DFT results

PBEsol run on Ni3Sn (space group I4/mmm, no. 139) finished: resistivity ρ at 300 K = 7.2 μΩ·cm [observed: Ni3Sn (P63/mmc): resistivity = 6.5 μΩ cm (single crystal, 300 K, resistivity with current along c)]
LDA+U run on Ba2MnTeO6 (space group Fm-3m, no. 225) (remark: not the ground state) finished: net magnetic moment μ = 0.50 μB/atom